First-principles data

- ordered In0.25Ga0.25Al0.5P0.5As0.5 (No. 8): r2SCAN+rVV10 volume 23 Å³ per atom
- CaScSb (No. 139), (001) surface plane, 16.0 Å film: PBEsol work function 2.1 eV
- Mg3La3Ir2Au (P-62m), (10-10) surface, 13.1 Å film: HISS calculated band gap 0.0 eV
- Bi2S2Se (No. 166), nanosheet, 1 layer: HSE06+D3 mean distance to the nearest neighbour 2.788 Å, height between the outermost atoms 6.732 Å, lattice constant a 4.048 Å
- Co4Pt4Ni (No. 139): PBEsol (remark: without LO-TO splitting) highest zone-center phonon frequency 245 cm⁻¹
- PtPd3Cu3 (No. 148), neutral Pd on the Pt site (Pd_Pt), 28-atom cell: r2SCAN+SOC density of states within about 0.4 eV of the Fermi level 0.845 states/eV per atom
- Fr2ThI6 (No. 164): TASK calculated smallest direct gap 3.972 eV
- W2CoNi (No. 12): HSE06 density of states within about 0.2 eV of the Fermi level 0.636 states/eV per atom, mean Fermi velocity 4.667 10⁵ m/s
- GeBiTe3 (No. 162), nanosheet, 2 layers: LDA electron affinity 4.7 eV
- MgZr3N (No. 47), neutral B interstitial (B_i), 30-atom cell, from the pure elements: r2SCAN+SOC (remark: doubtful: it includes the strain energy of another functional's geometry) formation energy -0.6 eV
- CaO2 (No. 71), (001) surface plane, 9.1 Å film: optB88-vdW calculated band gap 1.6 eV
- IrRh2CoAl4 (No. 166), (10-10) surface plane, 4.8 Å film: PBEsol (remark: doubtful: this method may have relaxed the cell to another structure than the given one) net magnetic moment 0.1 μB per atom
- MgYGe (I4/mmm): r²SCAN volume 22 Å³ per atom
- Sr2SnRuO6 (No. 12): PBEsol volume 13 Å³ per atom
- Ca3Pd4Al4 (I-42m), Pt substituting for Pd, 1 in 12: r2SCAN+rVV10 substitution energy -0.7 eV
- Sc4Pt2AuAg (R-3m), (11-20) surface, 11.7 Å film: LDA work function 3.4 eV
- AuAg3 (C2/m), (010) surface, 4.3 Å film: HSE06 calculated band gap 0.0 eV
- In3SeF7, neutral F vacancy (V_F) (site 1 of 3) in a sheet, 33-atom cell: HISS (remark: doubtful) ionization potential 4.3 eV
- HfTi2Sb (No. 11): r²SCAN volume 19 Å³ per atom
- Pd14ZnAl (P4/mmm), Pt substituting for Pd (site 1 of 5), 1 in 28: r²SCAN density of states within about 0.4 eV of the Fermi level 1.072 states/eV per atom
- cristobalite-type GeO2 (No. 92): r2SCAN+rVV10 volume 14 Å³ per atom [experiment: GeO2 (P42/mnm): volume = 9.23 Å³/atom (diffraction)]
- V2IrCoGe2 (No. 6), substitutional Ru impurity at the Ir site (Ru_Ir) (site 3 of 4), 1 in 8: r²SCAN calculated widest gap near the Fermi level 0.588 eV, calculated gap between filled and empty levels 0.000 eV
- Mg2NF (No. 141): r²SCAN median energy of the optical transitions 8.934 eV
- HfPt2S3Se3 (No. 8), nanosheet, 3 layers: HSE06+D3 calculated band gap 1.0 eV